Relaxed structures from a DFT study of interstitial Fe in LiNbO3 (R3c)

They can include metastable forms and reference structures, such as a clean host or a free molecule. Learned potentials proposed many of the starting structures, and made any amorphous part.

A periodic cell (FeLi38Nb38O114, charge +4, atomic moments summing to 1.9 μB), relaxed in r2SCAN:
191
Lattice="7.7065 10.3818 4.6279 12.8441 -1.4831 -4.6279 -5.1376 11.8649 -4.6279" pbc="T T T"
Li 7.732 10.322 -8.843
O 6.129 10.488 -7.653
O 8.584 11.664 -7.657
O 8.377 8.941 -7.633
Li 5.126 8.886 -6.932
Li 10.275 8.892 -6.928
Li 7.729 13.348 -6.937
Nb 10.279 5.941 -6.21
Nb 2.553 10.371 -6.218
Nb 7.72 10.376 -6.154
Nb 10.258 14.836 -6.228
O 12.141 3.018 -5.363
O 9.27 4.571 -5.357
O 11.958 5.747 -5.352
O 4.45 7.466 -5.353
O 4.235 10.194 -5.363
O 1.89 11.929 -5.364
O 12.178 11.912 -5.354
O 4.143 13.483 -5.366
O 9.284 13.479 -5.354
O 6.817 14.656 -5.364
O 6.805 5.725 -5.35
O 9.596 7.469 -5.328
O 1.554 9.025 -5.346
O 6.715 9.006 -5.334
O 11.865 9.014 -5.341
O -0.921 10.23 -5.33
O 9.399 10.206 -5.324
O 7.016 11.921 -5.335
O 11.964 14.639 -5.348
O 9.618 16.383 -5.34
O 11.889 17.945 -5.322
Li 10.275 2.975 -4.651
Li 10.282 11.867 -4.653
Li 2.552 7.426 -4.617
Li 7.7 7.41 -4.614
Li 12.846 7.411 -4.61
Li 0.01 11.877 -4.609
Li 5.127 11.865 -4.629
Li 7.71 16.314 -4.611
Li 12.84 16.31 -4.591
Nb 12.885 13.382 -3.992
Nb 7.721 4.461 -3.895
Nb 12.845 4.463 -3.908
Nb -0.008 8.894 -3.9
Nb 5.122 8.897 -3.91
Nb 10.292 8.889 -3.896
Nb -2.566 13.329 -3.898
Nb 2.562 13.358 -3.926
Nb 7.696 13.372 -3.912
Nb 10.245 17.81 -3.885
Nb 15.429 17.785 -3.919
Nb 10.276 -0.011 -3.842
O 8.591 -0.156 -3.061
O 10.983 1.54 -3.069
O 8.718 3.073 -3.063
O 5.812 10.447 -3.064
O 13.891 11.941 -3.076
O 3.566 11.989 -3.053
O 8.72 12.01 -3.052
O 6.024 13.185 -3.052
O 11.199 13.182 -3.054
O 16.296 13.167 -3.055
O 10.966 19.366 -3.062
O 5.802 1.545 -3.034
O 3.535 3.096 -3.032
O 13.854 3.098 -3.038
O 6.032 4.257 -3.041
O 11.173 4.274 -3.04
O 3.237 5.976 -3.034
O 8.39 5.998 -3.019
O 13.532 6 -3.039
O 0.988 7.54 -3.028
O 6.13 7.542 -3.036
O 11.297 7.538 -3.024
O -1.69 8.703 -3.036
O 3.447 8.705 -3.036
O 8.61 8.729 -3.023
O 13.788 8.738 -3.018
O 0.683 10.434 -3.024
O 10.979 10.443 -3.045
O 16.31 10.386 -3.005
O -1.583 11.979 -3.029
O 0.895 13.155 -3.043
O -1.901 14.882 -3.043
O 3.234 14.901 -3.04
O 8.377 14.914 -3.034
O 13.541 14.86 -3.032
O 11.276 16.446 -3.044
O 16.409 16.439 -3.044
O 0.985 16.458 -3.033
O 6.116 16.451 -3.017
O 3.454 17.621 -3.038
O 8.589 17.635 -3.014
O 13.739 17.606 -3.045
Li 7.694 10.423 -2.528
Li 7.697 1.496 -2.299
Li 5.147 5.933 -2.315
Li 10.288 5.941 -2.299
Li 15.394 5.938 -2.297
Li -0.006 5.97 -2.309
Li 2.576 10.376 -2.326
Li 12.839 10.351 -2.309
Li -0.005 14.817 -2.333
Li 5.123 14.826 -2.323
Li 15.435 14.846 -2.282
Li 10.264 14.876 -2.337
Li 7.682 19.285 -2.294
Nb 0.082 3.087 -1.69
Nb 18.013 7.301 -1.666
Nb 15.316 11.869 -1.671
Nb 10.369 11.952 -1.693
Nb 5.131 2.95 -1.605
Nb 10.276 2.981 -1.601
Nb 2.559 7.402 -1.603
Nb 7.703 7.418 -1.605
Nb 12.859 7.409 -1.592
Nb 0.02 11.847 -1.59
Nb 5.1 11.875 -1.638
Nb 7.685 16.314 -1.581
Nb 12.853 16.338 -1.613
Nb 2.567 16.353 -1.628
Nb 5.144 20.766 -1.605
O 17.339 9.044 -0.86
O 17.192 11.576 -0.897
O 9.353 10.482 -0.769
O 6.834 11.724 -0.798
O 4.444 13.411 -0.751
O 1.774 0.059 -0.741
O 4.103 1.603 -0.735
O 1.635 2.788 -0.714
O 6.797 2.79 -0.722
O 4.458 4.512 -0.708
O 9.596 4.523 -0.725
O 1.566 6.035 -0.739
O 6.718 6.065 -0.722
O 11.857 6.068 -0.698
O 4.239 7.228 -0.732
O 14.548 7.223 -0.735
O 9.367 7.258 -0.713
O 1.905 8.953 -0.693
O 6.966 8.97 -0.711
O 12.19 8.968 -0.731
O 4.158 10.493 -0.75
O 14.442 10.498 -0.726
O 1.704 11.692 -0.697
O 11.979 11.701 -0.743
O 9.596 13.392 -0.74
O 14.769 13.36 -0.706
O 6.705 14.94 -0.693
O 11.839 14.948 -0.727
O 1.583 14.962 -0.738
O 4.229 16.134 -0.702
O 9.367 16.137 -0.72
O 1.869 17.889 -0.748
O 7.01 17.866 -0.719
O 4.122 19.413 -0.743
O 1.705 20.711 -0.738
Li 5.091 8.883 -0.08
Li 2.588 13.377 -0.071
Li 7.726 13.36 -0.088
Li 2.566 4.452 0.038
Li 7.708 4.453 0.001
Li 10.343 8.866 -0.006
Li 15.414 8.891 -0.023
Li 12.863 13.353 0.041
Li 5.137 17.815 0.016
Nb 7.846 10.431 0.413
Nb 5.117 5.908 0.677
Nb 10.273 5.929 0.707
Nb 2.578 10.356 0.684
Nb 12.835 10.373 0.721
Nb 10.33 14.841 0.66
Nb 5.102 14.857 0.684
O 8.546 14.633 1.533
O 3.481 5.774 1.604
O 5.843 7.536 1.556
O 10.904 7.51 1.584
O 3.598 9.02 1.572
O 13.83 9.023 1.592
O 8.585 9.13 1.626
O 11.147 10.204 1.578
O 8.348 11.89 1.582
O 5.99 13.321 1.628
O 5.818 16.33 1.61
O 5.994 10.464 1.668
Li 7.746 7.427 2.278
Li 10.28 11.855 2.302
Fe 5.187 11.835 2.532
Li 7.729 10.416 2.95
O 6.662 11.934 3.757

A periodic cell (FeLi16Nb16O48, atomic moments summing to 3.9 μB), relaxed in r2SCAN with forces of up to 0.32 eV/Å left:
81
Lattice="-5.1376 -8.8986 0 -10.2753 0 0 -5.1376 -2.9662 -9.2559" pbc="T T T"
Li -15.423 -11.831 -9.218
Li -12.851 -7.386 -9.231
Nb -15.412 -5.918 -8.881
Nb -17.948 -10.401 -8.579
Nb -12.87 -10.374 -8.522
Nb -10.308 -5.892 -8.521
O -6.887 -6.025 -7.723
O -14.773 -4.388 -7.652
O -14.544 -10.558 -7.646
O -9.395 -10.535 -7.643
O -17.314 -8.831 -7.603
O -12.188 -8.822 -7.643
O -14.468 -7.265 -7.649
O -9.333 -7.275 -7.649
O -11.983 -6.082 -7.639
O -9.611 -4.37 -7.638
O -11.85 -2.847 -7.635
O -6.762 -2.829 -7.624
Li -10.273 -8.875 -6.958
Li -12.877 -4.423 -6.995
Li -15.428 -8.941 -6.94
Li -7.759 -4.404 -6.945
Fe -15.598 -5.981 -6.428
Nb -7.701 -7.364 -6.333
Nb -5.085 -2.903 -6.303
Nb -12.886 -7.426 -6.242
Nb -10.297 -2.958 -6.199
O -16.109 -10.309 -5.328
O -10.987 -10.319 -5.334
O -13.853 -8.775 -5.333
O -8.724 -8.714 -5.311
O -11.225 -7.557 -5.328
O -16.25 -7.537 -5.297
O -13.672 -5.859 -5.347
O -8.394 -5.85 -5.333
O -6.068 -4.386 -5.327
O -11.288 -4.335 -5.332
O -13.741 -3.122 -5.333
O -8.605 -3.137 -5.342
Li -7.709 -10.333 -4.636
Li -10.277 -5.919 -4.642
Li -7.721 -1.484 -4.628
Li -5.1 -5.937 -4.137
Nb -10.25 -8.903 -4.016
Nb -15.428 -8.878 -3.881
Nb -7.687 -4.474 -3.944
Nb -12.862 -4.431 -3.909
O -6.845 -9.057 -3.051
O -11.879 -5.805 -3.051
O -11.965 -9.047 -3.038
O -14.745 -7.354 -2.951
O -9.625 -7.362 -2.996
O -6.707 -5.805 -2.976
O -9.375 -4.612 -3.033
O -4.245 -4.634 -2.967
O -12.184 -2.9 -3.034
O -7.026 -2.912 -3.036
O -9.29 -1.351 -3.039
O -4.158 -1.365 -3.027
Li -10.276 -2.957 -2.487
Li -12.844 -7.394 -2.305
Li -7.707 -7.414 -2.31
Li -5.154 -2.978 -2.308
Nb -10.228 -5.96 -1.675
Nb -7.628 -1.411 -1.693
Nb -2.657 -1.459 -1.625
Nb -5.16 -5.914 -1.493
O -11.014 -4.38 -0.78
O -11.189 -1.578 -0.785
O -13.519 -8.824 -0.698
O -8.418 -8.814 -0.714
O -6.137 -7.303 -0.662
O -11.283 -7.23 -0.671
O -13.756 -6.069 -0.658
O -8.603 -6.09 -0.699
O -5.865 -4.369 -0.674
O -8.658 -2.805 -0.739
O -3.578 -2.834 -0.708
O -6.01 -1.64 -0.713
Li -15.393 -8.879 -0.002
Li -2.585 -4.431 -0.006

A periodic cell (FeLi16Nb16O48, charge -1, atomic moments summing to 1 μB), relaxed in r2SCAN with forces of up to 0.29 eV/Å left:
81
Lattice="-5.1376 -8.8986 0 -10.2753 0 0 -5.1376 -2.9662 -9.2559" pbc="T T T"
Li -15.443 -11.82 -9.24
Li -10.302 -11.812 -9.135
Nb -15.447 -5.927 -8.651
Nb -12.821 -10.439 -8.55
Nb -18.029 -10.363 -8.524
Nb -10.278 -5.909 -8.516
O -14.52 -10.55 -7.665
O -12.175 -8.821 -7.681
O -9.301 -7.31 -7.651
O -11.955 -6.096 -7.658
O -11.795 -2.862 -7.71
O -9.369 -10.618 -7.572
O -17.311 -8.858 -7.613
O -14.49 -7.253 -7.592
O -6.797 -6.139 -7.632
O -14.777 -4.482 -7.555
O -9.56 -4.396 -7.646
O -6.696 -2.819 -7.582
Li -12.818 -4.437 -6.991
Li -7.697 -4.429 -6.973
Li -10.285 -8.967 -6.94
Li -15.433 -8.922 -6.929
Nb -12.805 -7.469 -6.269
Nb -10.33 -2.927 -6.255
Nb -7.773 -7.421 -6.213
Nb -5.045 -3.026 -6.079
Li -15.337 -6.117 -6.023
O -6.241 -4.53 -5.487
O -13.462 -3.019 -5.5
O -13.467 -5.871 -5.436
O -8.601 -3.115 -5.359
O -10.968 -10.393 -5.267
O -16.067 -10.291 -5.338
O -8.717 -8.807 -5.322
O -13.844 -8.748 -5.311
O -16.336 -7.579 -5.35
O -11.158 -7.637 -5.341
O -8.478 -5.913 -5.313
O -11.2 -4.331 -5.35
Li -17.9 -10.329 -4.613
Li -10.361 -5.922 -4.564
Li -7.74 -1.471 -4.591
Nb -12.901 -4.375 -4.039
Nb -7.801 -4.382 -3.985
Nb -10.298 -8.898 -3.891
Nb -15.416 -8.81 -3.88
Fe -5.245 -4.77 -3.946
O -11.845 -5.772 -3.086
O -12.182 -2.817 -3.062
O -11.979 -9.055 -3.003
O -6.84 -9.022 -3.039
O -9.604 -7.37 -3.017
O -6.741 -5.793 -3.018
O -9.406 -4.615 -2.993
O -7.122 -2.844 -3.02
O -4.192 -1.357 -2.973
O -9.337 -1.32 -2.994
O -14.7 -7.35 -2.947
O -4.009 -4.544 -2.624
Li -10.321 -2.958 -2.433
Li -12.841 -7.325 -2.279
Li -7.734 -7.391 -2.245
Li -5.217 -2.825 -2.138
Nb -10.34 -5.926 -1.629
Nb -5.201 -5.887 -1.585
Nb -7.746 -1.462 -1.588
Nb -2.571 -1.495 -1.631
O -8.397 -8.843 -0.71
O -11.322 -7.297 -0.746
O -6.169 -7.314 -0.664
O -8.669 -6.109 -0.716
O -11.032 -4.382 -0.722
O -5.869 -4.353 -0.677
O -8.704 -2.869 -0.699
O -3.552 -2.804 -0.666
O -6.052 -1.653 -0.702
O -11.171 -1.618 -0.697
O -13.589 -8.882 -0.647
O -13.786 -6.178 -0.589
Li -7.727 -4.487 -0.008
Li -2.628 -4.485 -0.004

A periodic cell (FeLi16Nb16O48, charge +1, atomic moments summing to 3 μB), relaxed in r2SCAN with forces of up to 0.34 eV/Å left:
81
Lattice="-5.1376 -8.8986 0 -10.2753 0 0 -5.1376 -2.9662 -9.2559" pbc="T T T"
Li -10.285 -11.83 -9.233
Li -12.852 -7.41 -9.231
Li -7.724 -7.369 -9.246
Li -10.302 -2.952 -9.209
Nb -15.384 -5.891 -8.851
Nb -17.97 -10.355 -8.518
Nb -12.891 -10.375 -8.526
Nb -10.32 -5.898 -8.519
O -9.404 -10.545 -7.657
O -12.202 -8.815 -7.651
O -14.48 -7.27 -7.653
O -6.861 -6.089 -7.731
O -14.775 -4.37 -7.677
O -14.56 -10.554 -7.643
O -17.29 -8.838 -7.621
O -9.329 -7.272 -7.642
O -11.991 -6.08 -7.64
O -9.621 -4.364 -7.646
O -11.874 -2.835 -7.641
O -6.763 -2.826 -7.631
Li -12.868 -4.428 -6.962
Li -7.781 -4.409 -6.967
Li -15.43 -8.924 -6.918
Li -10.288 -8.873 -6.947
Fe -15.591 -5.959 -6.419
Nb -7.74 -7.335 -6.284
Nb -5.137 -2.901 -6.26
Nb -12.879 -7.437 -6.244
Nb -10.3 -2.957 -6.2
O -10.993 -10.305 -5.351
O -13.69 -5.858 -5.373
O -6.095 -4.389 -5.356
O -16.113 -10.311 -5.325
O -13.859 -8.766 -5.328
O -8.731 -8.748 -5.33
O -11.225 -7.557 -5.32
O -16.27 -7.545 -5.306
O -8.411 -5.843 -5.341
O -11.314 -4.325 -5.344
O -13.777 -3.119 -5.333
O -8.616 -3.14 -5.333
Li -12.862 -10.366 -4.618
Li -7.722 -10.348 -4.63
Li -10.306 -5.894 -4.622
Li -5.123 -5.962 -4.13
Nb -10.241 -8.86 -3.972
Nb -15.443 -8.885 -3.882
Nb -12.879 -4.436 -3.914
Nb -7.713 -4.434 -3.894
O -11.882 -5.807 -3.058
O -7.009 -2.9 -3.053
O -11.956 -9.072 -3.042
O -6.856 -9.058 -3.047
O -14.76 -7.358 -2.951
O -9.607 -7.333 -3.027
O -6.721 -5.787 -2.979
O -9.393 -4.621 -3.038
O -4.259 -4.641 -2.976
O -12.209 -2.901 -3.04
O -9.292 -1.351 -3.032
O -4.178 -1.348 -3.023
Li -10.301 -2.958 -2.503
Li -12.86 -7.388 -2.309
Li -7.71 -7.393 -2.294
Li -5.156 -2.972 -2.29
Nb -10.293 -5.951 -1.623
Nb -2.655 -1.457 -1.619
Nb -7.666 -1.393 -1.649
Nb -5.156 -5.913 -1.493
O -11.02 -4.387 -0.786
O -8.648 -2.85 -0.767
O -11.197 -1.592 -0.776
O -13.538 -8.831 -0.7
O -8.427 -8.813 -0.71
O -11.302 -7.289 -0.719
O -6.162 -7.286 -0.669
O -13.748 -6.077 -0.657
O -8.644 -6.092 -0.698
O -5.858 -4.365 -0.674
O -3.59 -2.822 -0.709
O -6.037 -1.642 -0.708

A periodic cell (FeLi38Nb38O114, charge +6, atomic moments summing to 2.1 μB), relaxed in r2SCAN with forces of up to 0.13 eV/Å left:
191
Lattice="7.7065 10.3818 4.6279 12.8441 -1.4831 -4.6279 -5.1376 11.8649 -4.6279" pbc="T T T"
O 8.403 9.023 -7.709
O 6.207 10.677 -7.707
O 8.459 11.911 -7.609
Li 5.074 8.808 -6.857
Li 10.344 8.881 -6.945
Fe 7.672 13.346 -6.749
Li 5.165 11.818 -6.351
Nb 10.22 5.974 -6.268
Nb 7.839 10.238 -6.286
Nb 10.342 14.926 -6.304
Nb 2.568 10.362 -6.233
O 7.018 12.011 -5.508
O 9.136 13.437 -5.517
O 6.872 14.544 -5.516
O 12.139 3.02 -5.375
O 9.265 4.597 -5.363
O 4.475 7.5 -5.354
O 9.577 7.505 -5.366
O 6.727 9.077 -5.362
O 4.321 10.285 -5.392
O 1.924 11.938 -5.38
O 12.168 11.948 -5.369
O 4.248 13.374 -5.375
O 9.568 16.347 -5.354
O 11.847 17.891 -5.37
O 6.816 5.753 -5.338
O 11.923 5.757 -5.314
O 1.619 9.033 -5.317
O 11.84 9.022 -5.346
O -0.877 10.214 -5.344
O 9.427 10.245 -5.334
O 11.903 14.654 -5.334
Li 10.268 3.073 -4.74
Li 2.569 7.389 -4.602
Li 7.698 7.438 -4.584
Li 12.842 7.456 -4.617
Li 0.06 11.83 -4.623
Li 10.303 11.867 -4.627
Li 7.695 16.319 -4.639
Li 12.835 16.304 -4.58
Li 5.067 11.874 -4.233
Nb 7.693 4.506 -3.969
Nb 12.766 4.524 -4.009
Nb -2.45 13.363 -4.025
Nb 15.369 17.758 -3.982
Nb 0.003 8.905 -3.9
Nb 5.109 8.917 -3.889
Nb 10.303 8.883 -3.888
Nb 2.554 13.333 -3.914
Nb 12.822 13.35 -3.92
Nb 10.265 17.805 -3.908
Nb 7.706 13.344 -3.829
O 8.736 3.033 -3.086
O 6.142 7.566 -3.052
O 8.694 11.958 -3.062
O 0.891 13.16 -3.051
O 11.141 13.162 -3.07
O 16.283 13.176 -3.064
O 8.409 14.888 -3.063
O 6.153 16.418 -3.062
O 8.782 -0.142 -3.011
O 11.218 1.433 -2.976
O 5.826 1.548 -3.039
O 13.627 2.859 -2.988
O 3.577 3.095 -3.035
O 11.157 4.22 -3.04
O 6.048 4.275 -3.029
O 13.52 5.916 -3.001
O 3.235 5.997 -3.038
O 8.4 5.963 -3.026
O 0.984 7.541 -3.013
O 11.28 7.511 -3.033
O -1.672 8.724 -3.025
O 3.46 8.732 -3.015
O 8.606 8.696 -3.034
O 13.718 8.686 -3.022
O 10.967 10.428 -3.026
O 16.091 10.433 -3.028
O 0.664 10.465 -3.036
O 5.811 10.47 -3.029
O -1.633 12.014 -3.006
O 3.554 12.002 -3.004
O 13.811 11.964 -3.032
O 6.02 13.175 -3.034
O -1.93 14.89 -3.044
O 3.231 14.893 -3.043
O 13.509 14.894 -3.046
O 0.956 16.436 -3.033
O 11.285 16.446 -3.034
O 16.395 16.469 -3.029
O 3.46 17.605 -3.043
O 8.606 17.629 -3.031
O 13.752 17.65 -3.02
O 10.974 19.349 -3.047
Li 7.688 1.429 -2.355
Li -0.023 5.925 -2.382
Li 5.123 5.975 -2.356
Li 10.292 5.957 -2.275
Li 15.386 5.963 -2.311
Li 12.823 10.346 -2.303
Li 2.553 10.387 -2.284
Li 7.698 10.364 -2.298
Li 0.011 14.791 -2.287
Li 5.137 14.839 -2.302
Li 10.279 14.832 -2.295
Li 15.399 14.829 -2.349
Li 7.711 19.298 -2.292
Nb 5.208 2.979 -1.661
Nb 10.116 3.01 -1.675
Nb 15.31 11.891 -1.679
Nb 0.022 3 -1.643
Nb 2.54 7.403 -1.581
Nb 7.718 7.435 -1.597
Nb 12.831 7.401 -1.582
Nb 0.002 11.861 -1.584
Nb 10.286 11.851 -1.59
Nb 2.588 16.294 -1.613
Nb 7.703 16.333 -1.587
Nb 12.818 16.314 -1.604
Nb 5.147 20.783 -1.573
Nb 5.128 11.854 -1.533
O 6.855 2.79 -0.752
O 19.568 10.479 -0.787
O 17.114 11.814 -0.77
O 1.858 0.074 -0.682
O 4.17 1.613 -0.694
O 1.677 2.794 -0.744
O 4.457 4.486 -0.733
O 9.58 4.461 -0.687
O 1.567 6.015 -0.676
O 6.689 6.047 -0.724
O 11.817 6.036 -0.73
O 4.223 7.228 -0.722
O 9.376 7.207 -0.711
O 14.519 7.198 -0.728
O 1.874 8.948 -0.708
O 7.029 8.95 -0.72
O 12.177 8.94 -0.689
O 17.25 8.921 -0.749
O 4.135 10.498 -0.689
O 9.284 10.495 -0.73
O 14.464 10.511 -0.71
O 1.662 11.683 -0.699
O 6.814 11.689 -0.699
O 11.971 11.671 -0.726
O 4.453 13.417 -0.712
O 9.608 13.397 -0.73
O 14.715 13.406 -0.733
O 1.552 14.977 -0.722
O 6.704 14.973 -0.729
O 11.863 14.958 -0.712
O 9.387 16.123 -0.735
O 4.239 16.154 -0.724
O 1.886 17.874 -0.719
O 7.04 17.874 -0.715
O 4.149 19.423 -0.71
O 1.654 20.601 -0.719
Li 2.593 4.426 -0.105
Li 5.13 8.899 -0.051
Li 15.329 8.832 -0.003
Li 10.265 8.895 0.019
Li 12.827 13.337 -0.009
Li 2.574 13.361 -0.036
Li 7.703 13.358 -0.001
Li 5.159 17.812 -0.009
Li 7.71 4.464 0.053
Nb 17.842 10.389 0.267
Nb 5.152 5.87 0.624
Nb 2.547 10.374 0.733
Nb 7.731 10.376 0.72
Nb 12.834 10.38 0.709
Nb 10.282 14.833 0.709
Nb 5.133 14.85 0.716
Nb 10.301 5.956 0.751
O 3.384 5.718 1.542
O 5.821 7.433 1.581
O 10.972 7.478 1.623
O 3.557 9.009 1.597
O 8.731 9.021 1.598
O 13.907 9.053 1.584
O 6.042 10.17 1.58
O 11.191 10.216 1.622
O 8.396 11.925 1.58
O 6.138 13.485 1.565
O 8.593 14.652 1.581
O 5.803 16.394 1.599
Li 5.171 11.856 1.958
Li 10.264 11.893 2.241
Li 7.768 7.4 2.272
Nb 5.168 8.752 2.915
Li 7.69 10.36 4.495

A periodic cell (FeLi38Nb38O114, charge +5, atomic moments summing to 2.9 μB), relaxed in r2SCAN with forces of up to 0.10 eV/Å left:
191
Lattice="7.7065 10.3818 4.6279 12.8441 -1.4831 -4.6279 -5.1376 11.8649 -4.6279" pbc="T T T"
O 8.417 8.941 -7.674
O 6.131 10.491 -7.687
O 8.593 11.665 -7.684
Li 10.277 8.91 -6.952
Li 7.724 13.335 -6.957
Li 5.125 8.901 -6.911
Nb 2.592 10.437 -6.28
Nb 7.724 10.361 -6.242
Nb 10.279 14.828 -6.208
Nb 10.27 5.93 -6.066
O 12.157 3.049 -5.376
O 6.833 5.738 -5.381
O 4.476 7.478 -5.361
O 1.543 8.963 -5.394
O 6.704 9.035 -5.363
O 11.822 9.005 -5.379
O -0.896 10.164 -5.363
O 4.222 10.199 -5.35
O 9.386 10.214 -5.358
O 7.013 11.922 -5.358
O 4.127 13.47 -5.356
O 11.972 14.638 -5.363
O 9.288 4.528 -5.343
O 11.977 5.781 -5.344
O 9.548 7.483 -5.344
O 1.875 11.898 -5.334
O 12.172 11.931 -5.337
O 9.28 13.47 -5.334
O 6.793 14.653 -5.347
O 9.602 16.365 -5.326
O 11.87 17.923 -5.334
Li 2.611 7.373 -4.651
Li 7.706 16.301 -4.676
Li 10.279 2.942 -4.625
Li 7.677 7.418 -4.627
Li 12.854 7.433 -4.629
Li -0.02 11.889 -4.609
Li 5.11 11.867 -4.633
Li 10.286 11.875 -4.603
Li 12.827 16.288 -4.611
Nb 0.154 8.921 -4.022
Nb 7.683 13.272 -3.969
Nb 15.31 17.921 -4.022
Nb 10.293 -0.021 -3.94
Nb 7.669 4.43 -3.895
Nb 12.869 4.428 -3.896
Nb 5.103 8.886 -3.939
Nb 10.27 8.933 -3.894
Nb -2.56 13.341 -3.901
Nb 2.567 13.356 -3.894
Nb 12.835 13.361 -3.901
Nb 10.26 17.793 -3.894
O 8.682 3.07 -3.056
O 11.171 4.256 -3.064
O 3.229 6.001 -3.055
O 8.37 5.988 -3.065
O 13.541 5.985 -3.054
O 11.268 7.548 -3.064
O -1.734 8.617 -3.122
O 3.445 8.721 -3.058
O 8.586 8.738 -3.056
O 16.096 10.447 -3.057
O 13.851 11.995 -3.056
O 16.516 16.438 -3.123
O 6.096 16.518 -3.056
O 3.547 17.601 -3.055
O 8.591 -0.189 -3.032
O 5.809 1.537 -3.026
O 10.956 1.531 -3.048
O 3.54 3.095 -3.022
O 13.853 3.07 -3.026
O 6.001 4.26 -3.026
O 0.959 7.515 -3.045
O 6.118 7.537 -3.049
O 13.736 8.725 -3.049
O 0.663 10.395 -3.03
O 5.81 10.445 -3.031
O 10.957 10.464 -3.026
O -1.557 11.964 -3.049
O 3.555 11.988 -3.038
O 8.695 11.991 -3.026
O 0.893 13.153 -3.025
O 6.027 13.166 -3.048
O 11.177 13.177 -3.022
O 16.298 13.204 -3.043
O -1.889 14.87 -3.022
O 3.28 14.89 -2.998
O 8.353 14.89 -3.029
O 13.529 14.918 -3.049
O 11.274 16.446 -3.025
O 1.007 16.462 -3.029
O 8.575 17.644 -2.999
O 13.778 17.625 -3.03
O 10.952 19.334 -3.038
Li 10.271 5.931 -2.477
Li 5.177 14.829 -2.51
Li 7.68 19.319 -2.507
Li -0.011 5.918 -2.355
Li 7.701 1.498 -2.293
Li 5.11 5.919 -2.328
Li 15.395 5.922 -2.293
Li 2.572 10.387 -2.282
Li 7.716 10.373 -2.292
Li 12.839 10.408 -2.33
Li -0.023 14.819 -2.305
Li 10.291 14.817 -2.307
Li 15.392 14.828 -2.324
Li 5.122 17.797 -1.841
Nb 17.915 7.409 -1.651
Nb 5.17 11.81 -1.652
Nb 7.725 16.206 -1.713
Nb 2.46 16.346 -1.713
Nb 10.284 2.911 -1.648
Nb 0.022 2.985 -1.586
Nb 5.127 2.957 -1.579
Nb 2.535 7.402 -1.613
Nb 7.648 7.43 -1.647
Nb 12.882 7.454 -1.648
Nb -0.035 11.876 -1.587
Nb 10.267 11.872 -1.58
Nb 15.413 11.891 -1.614
Nb 12.843 16.28 -1.587
O 9.546 4.497 -0.807
O 11.876 6.021 -0.807
O 9.39 7.277 -0.806
O 4.416 13.455 -0.766
O 1.733 20.587 -0.767
O 1.881 -0.012 -0.712
O 4.115 1.587 -0.736
O 1.673 2.768 -0.71
O 6.796 2.778 -0.698
O 4.45 4.503 -0.705
O 1.585 6.039 -0.72
O 6.719 6.065 -0.72
O 4.245 7.24 -0.732
O 14.52 7.225 -0.727
O 12.161 8.939 -0.718
O 17.306 8.941 -0.723
O 1.898 8.95 -0.733
O 7.028 8.966 -0.728
O 4.146 10.52 -0.722
O 9.276 10.518 -0.698
O 14.416 10.497 -0.73
O 19.534 10.522 -0.734
O 1.663 11.66 -0.734
O 6.792 11.703 -0.705
O 11.943 11.687 -0.706
O 17.071 11.673 -0.733
O 9.586 13.435 -0.736
O 14.71 13.405 -0.729
O 1.63 14.986 -0.713
O 6.676 14.968 -0.735
O 11.829 14.962 -0.709
O 9.317 16.17 -0.712
O 1.912 17.875 -0.737
O 4.338 16.437 -0.629
O 6.706 17.787 -0.628
O 4.353 19.163 -0.629
Li 0.008 0.062 -0.022
Li 2.567 4.428 0.027
Li 7.694 4.455 -0.044
Li 5.147 8.915 -0.004
Li 10.278 8.905 -0.046
Li 15.417 8.877 -0.004
Li 2.501 13.324 -0.03
Li 7.73 13.35 0.02
Li 12.821 13.356 0.025
Nb 10.273 5.932 0.407
Fe 5.135 17.796 0.384
Nb 5.072 14.682 0.605
Nb 5.077 5.984 0.659
Nb 2.569 10.409 0.688
Nb 7.709 10.373 0.735
Nb 12.912 10.401 0.66
Nb 10.258 14.82 0.727
O 5.757 16.467 1.506
O 3.463 5.748 1.602
O 10.895 7.403 1.574
O 5.812 7.473 1.578
O 3.565 9.021 1.597
O 8.682 8.988 1.63
O 13.833 9.021 1.58
O 6.029 10.202 1.589
O 11.178 10.172 1.602
O 8.371 11.925 1.602
O 6.096 13.506 1.598
O 8.562 14.644 1.578
Li 7.677 7.375 2.121
Li 5.135 11.855 2.344
Li 10.271 11.89 2.322
Nb 10.35 8.971 2.918
